Simulation summary

Task: estimate the GGA-PBEsol result for half-Heusler CuMgSn.
Answer: DOS near EF (about ±0.2 eV) 0.341 states/eV per atom, ⟨vF⟩ 9.984 10⁵ m/s, Voigt–Reuss–Hill shear modulus 38.86 GPa, E_VRH 98.83 GPa, elastic constant C11 122.2 GPa and elastic constant C12 47.05 GPa

Task: estimate the GW (G0W0 from PBE) result for T2-MgAl2C2 (P-3m1) (+1.6% biaxial strain in the (11-20) plane).
Answer: theoretical VBM–CBM gap 2.3 eV

Q: What does GGA-PBE give for delta-TiH2 (Fm-3m) (at 4.5 GPa)?
A: The theoretical VBM–CBM gap is 0.0 eV.
In experiments on TiH2 (Fm-3m) at ambient pressure, the band gap is 0 eV (metallic, no gap).

Q: What does GGA-PBEsol give for GeMg2 (I4/mcm, tetragonal)?
A: The ΔEf is -0.1 eV/atom.
In experiments on GeMg2 (Fm-3m), the formation enthalpy is -115 kJ/mol.

Task: estimate the PET-OMat-S (machine-learned potential) result for LiNa5S3 (Imm2, orthorhombic).
Answer: average volume per atom 22 Å³/atom

Task: estimate the GGA-PBEsol result for Cu2Ge (P4/nmm).
Answer: ΔEf 0.0 eV/atom

Q: What does TPSS give for In2NP (P-4m2, tetragonal)?
A: The theoretical VBM–CBM gap is 0.0 eV.

Task: estimate the HSE result for half-Heusler AlLiSi (biaxially strained by -2% in the (110) plane).
Answer: theoretical VBM–CBM gap 0.3 eV

Task: estimate the GGA-PBEsol result for wurtzite ZnS (P63mc) (started as wurtzite).
Answer: Voigt–Reuss–Hill shear modulus 33.80 GPa, E_VRH 88.69 GPa, energy relative to zinc blende 2.82 meV atom⁻¹, Poisson's ratio νH in the Hill approximation 0.312 and longitudinal wave velocity of the polycrystalline aggregate 5.424 km s⁻¹
Measurements on ZnS (P63mc) find a shear modulus of 33.3 GPa (single crystal), a Young's modulus of 87.3 GPa (single crystal) and a Poisson's ratio of 0.31 (single crystal). Measurements on ZnS (sphalerite, F-43m) find a longitudinal speed of sound of 5.38 km/s (isotropic polycrystalline average).

Task: estimate the r²SCAN result for NaCl-type CHf.
Answer: average volume per atom 12 Å³/atom

Task: estimate the PET-OMAD-S (machine-learned potential) result for NaHg2 (P6/mmm).
Answer: B0 32 GPa

Q: What does GGA-PBEsol give for WNbC (R3m) (on the lattice of WMoC)?
A: The resistivity–mean free path product in the basal plane is 7.124 10⁻¹⁶ Ω m² and the ρ × λ parallel to the c axis is 7.327 10⁻¹⁶ Ω m².